Within PET-MAD-S 1.6 (machine-learned potential), Si3Ge2Sn (I-4m2) is found to have a Hill shear modulus of 41.25 GPa, a modulus of elasticity (Hill average) of 103.7 GPa, an elastic stiffness coefficient c11 of 131.0 GPa, an elastic stiffness coefficient c12 of 33.55 GPa, an elastic stiffness coefficient c13 of 49.58 GPa and an elastic stiffness coefficient c33 of 111.5 GPa.
Ti2PtPdCu2Al2 (P-4m2) was studied in DFT-HSE06, where its N(E) within ~0.2 eV of EF equals 0.272 states/eV per atom.
AgLi2LaP2 (P-3m1) was studied in DFT-r2SCAN, where its average electron effective mass equals 0.23 m0.
W10CuAg (Immm) was studied in DFT-PBEsol, where its K0 equals 281 GPa.
Within DFT-PBEsol, Al4GeO8 (C2/m) is found to have a polycrystalline transverse sound velocity of 5.010 km/s and a θD^el of 771.1 K.
Lu2BiAsO8 (C2) (-1.2% biaxial strain in the (001) plane) was studied in DFT-PBEsol, where its volume equals 11.8 Å^3/atom.
Within PBEsol+D3, MgZn2In2Se6 (P1) is found to have a hole eff. mass (directional harmonic avg.) of 0.297 m0 and an E_mix (ref. Zn3In2Se6 and Mg3In2Se6, both R3) of -1.998 meV atom⁻¹.
Within DFT-HSE06, Zn7S3Te4 (Imm2) is found to have a lowest zone-centre optic mode frequency (negative when imaginary) of 37.94 cm^-1.
Li3PTe4 (P-43m) was studied in PET-OMAD-S (machine-learned potential), where its polycrystalline P-wave velocity equals 1.961 km/s, its polycrystalline transverse sound velocity equals 1.011 km/s and its θD^el equals 100.3 K.
Au3InBi2 (I4/mmm) was studied in optB88-vdW, where its volume equals 26.2 Å^3/atom.
In2Ga4NP4As (P1) was studied in DFT-PBEsol, where its lowest zone-centre optic mode frequency (negative when imaginary) equals 62.72 cm^-1.
AgAlSiS4 (I-4) was studied in PBEsol on HSE06 bands + spin-orbit coupling, where its directionally averaged electron mobility at 300 K equals 155.6 cm2/V·s, its electron mobility perpendicular to the c axis at 300 K equals 169.3 cm2/V·s and its μe,∥c (300 K) equals 128.0 cm2/V·s.
Nb2Ru (P-3m1) was studied in DFT (LDA), where its volume equals 15.9 Å^3/atom.
LaBrI2 (Cmcm) (+3% biaxial strain in the (010) plane) was studied in optB88-vdW, where its E_strain equals 13.24 meV atom⁻¹ and its mean biaxial stress (tension positive) equals 1.783 GPa.
NaAlO2 (I-42d) was studied in DFT-PBEsol, where its computed lowest direct bandgap equals 4.265 eV.
AuRh3 (P-6m2) was studied in DFT-PBEsol, where its θD^el equals 311.9 K.
CaMg2As2 (P-3m1) was studied in DFT-r2SCAN, where its unit-cell parameter a equals 4.345 Å, its unit-cell edge length c equals 7.122 Å, its crystal density equals 3.401 g/cc, its ⟨dNN⟩ equals 2.728 Å and its average nearest-neighbor distance around As (CN = 7) equals 2.841 Å. In the lab, it shows a = 4.34, c = 7.13 Å (Al2CaSi2 type, X-ray diffraction) and a density of 3.4 g/cm³ (Al2CaSi2 type, X-ray density).
As3PSe6 (Pm) was studied in r2SCAN+D3(BJ), where its volume equals 23.6 Å^3/atom.
Within DFT-PBEsol, Ga2AsBi (I-42d) is found to have an E_f of -0.11 eV/atom.
Ca3LaY3O9 (R3) was studied in MACE-MPA-0+D3(BJ) (machine-learned potential), where its lowest zone-centre optic mode frequency (negative when imaginary) equals 76.61 cm^-1.
HfRuBr6 (P-31m) was studied in rVV10, where its Hill shear modulus equals 9.78 GPa, its modulus of elasticity (Hill average) equals 24.88 GPa, its elastic stiffness coefficient c11 equals 28.51 GPa, its elastic stiffness coefficient c12 equals 8.33 GPa, its elastic stiffness coefficient c13 equals 9.74 GPa and its elastic stiffness coefficient c33 equals 60.72 GPa.
Within OFR2, SnPb3S8 (R-3) is found to have a volume of 26.5 Å^3/atom.
Ta7Cr (Cmmm) was studied in DFT-r2SCAN, where its N(E) within ~0.2 eV of EF equals 1.234 states/eV per atom.
WRuAl2 (Cmcm) was studied in DFT-r2SCAN, where its volume equals 14.4 Å^3/atom.
ordered CdS0.2Se0.6Te0.2 (R3m) (-2.4% uniaxial strain along [11-20]) was studied in DFT (LDA), where its volume equals 27.1 Å^3/atom.
Within HISS, Ca2SnSe2S2 (Pbam) is found to have a Hill shear modulus of 30.43 GPa, a modulus of elasticity (Hill average) of 76.84 GPa, a highest Γ-point phonon frequency of the simulation cell of 319.3 cm^-1, a ν_VRH of 0.263, a polycrystalline P-wave velocity of 4.796 km/s and a polycrystalline transverse sound velocity of 2.721 km/s.
Within DFT-r2SCAN, Ti2InZn (P4/mmm) is found to have an electrical resistivity at 300 K of 45.4 micro-ohm cm.
ZrPdSn (F-43m) (-1% biaxial strain in the (111) plane) was studied in GLLB-SC, where its computed lowest direct bandgap equals 1.045 eV.
Within rVV10, ordered In0.4Ga0.4Al0.2As (I-4m2) (remark: doubtful: it includes the strain energy of another functional's geometry) is found to have an E_f of -0.28 eV/atom.
Pt4AlGa3Ge4 (P-43m) was studied in DFT-PBEsol, where its K0 equals 132 GPa.
NaGaSiO4 (I-4) was studied in DFT (LDA), where its E_f equals -2.57 eV/atom.
B2S3 (Cmc21) (-0.5% uniaxial strain along [100]) was studied in DFT-PBEsol, where its volume equals 13.9 Å^3/atom. In the lab, unstrained B2S3 (P21/c) shows a volume of 20.04 Å³/atom (diffraction).